Simulation summary

Compound, Space group, Case, measured, Functional, Remark, Result
CuO (copper oxide), P42/mmc, -, CuO (C2/c): volume = 9.85 Å³/atom (diffraction), r²SCAN, -, volume per atom 10.8 Å³/atom
ordered MgS0.5Se0.5, Cm, -, -, GGA-PBEsol, -, hole effective mass m_h* harmonically averaged over directions 0.675 m0
FeCoB2 (iron cobalt boride), Cc, -, -, r²SCAN, -, magnetization M 0.29 Bohr magnetons per atom
Ba2OTe, P3m1, -, -, GLLB-SC, -, electron effective mass m* 0.43 m0
As2Fe6P, Imm2, -, -, GGA-PBE, -, maximum local spin moment 2.560 μ_B
SrTlV2F11 (strontium thallium vanadium fluoride), I4/m, -, -, r²SCAN, -, maximum local spin moment 1.040 μ_B
GeSe, -, "sheet, biaxially strained in plane by +1.5%", -, LDA, -, calculated VBM–CBM gap 0.96 eV
ordered WSe1.75S0.25, Cm, strained +0.75% in shear between [001] and [010], -, GFN1-xTB (tight binding), doubtful, electron effective mass m* 0.63 m0
CdF2I2K2, P4/mmm, -, -, LDA, -, lowest optical phonon frequency at Γ (imaginary shown as negative) 38.72 cm⁻¹
SnGeSeS3, P1, -0.5% uniaxial strain along [001], -, GGA-PBEsol, -, electron effective mass m* 0.29 m0
ordered Hf0.25Ti0.75O2, P-42m, -, -, r²SCAN, -, hole effective mass m_h* harmonically averaged over directions 1.580 m0
KNbO3 (potassium niobium oxide), Amm2, -, "highest zone-centre phonon = 602 cm⁻¹ (orthorhombic perovskite, ceramic, 300 K, Raman scattering)", SevenNet-l3i5 (machine-learned potential), without LO-TO splitting, highest-frequency Γ mode without LO–TO splitting 601 cm⁻¹
MoP, P-6m2, -1.2% biaxial strain in the (0001) plane, "unstrained MoP (P-6m2): band gap = 0 eV (a metal, no gap)", AM05, -, calculated VBM–CBM gap 0.00 eV
CaH2O2, P-3m1, -, -, PBE+D3(BJ), doubtful, shortest H–neighbor distance in the first coordination shell 0.973 Å; maximum first-shell H–neighbour separation r_max 0.973 Å
ZrSn3S8 (zirconium tin sulfide), R-3m, uniaxial strain ε = +0.8% along [0001], -, WC, -, electron effective mass m* 0.53 m0
rhombohedral Al4C3, R-3m, +1.5% equibiaxial strain in (11-20), -, GGA-PBEsol, -, calculated minimum vertical band gap 1.824 eV
CdTe2 (cadmium telluride), Pa-3, -, -, LDA, -, E_f -0.15 eV atom⁻¹
C, -, "sheet, +1% uniaxial strain in its plane, at right angles to a shortest lattice vector", -, GGA-PBEsol, -, lowest optical phonon frequency at Γ (imaginary shown as negative) 875.5 cm⁻¹
Ir-Mn compound IrMn, P4/mmm, uniaxial strain ε = -1.5% along [110], -, MACE-MPA-0 (machine-learned potential), -, E_strain 1.767 meV per atom; uniaxial normal stress (compression negative) -2.806 GPa
SnSi2 (tin silicide), P3m1, -, -, r²SCAN, -, calculated minimum vertical band gap 0.357 eV
V2S5 (vanadium sulfide), Cmmm, -, -, WC, -, magnetization M 0.12 Bohr magnetons per atom
SrRuO3, I4/mcm, +0.75% biaxial strain in the (001) plane, "unstrained SrRuO3 (perovskite, Pnma): ordered moment = 1.4 μB (for Ru, neutron diffraction)", GGA-PBEsol, -, density of electronic states g(E) within roughly 0.2 eV on either side of the Fermi level 0.579 states/eV per atom; spin polarization P close to the Fermi level -18.73 %; maximum local spin moment 1.065 μ_B; E_strain 1.184 meV per atom; mean in-plane stress σ_∥ (positive = tensile) 2.237 GPa
SC16 AlAs, -, -, AlAs (phase not stated): density = 3760 kg/m³ (4 K), LDA, -, mass per unit volume 4.131 g cm⁻³; average nearest-neighbor distance 2.409 Å; cell length a 6.894 Å; mean bond length between the Al site and its 4 nearest neighbours 2.466 Å
Fe-Co-Ni compound FeCoNi, I4mm, -, -, r²SCAN, -, density of electronic states g(E) within roughly 0.2 eV on either side of the Fermi level 0.766 states/eV per atom; mean magnitude of the group velocity on the Fermi surface 3.075 10⁵ m/s; spin polarization P close to the Fermi level -62.81 %; maximum local spin moment 3.046 μ_B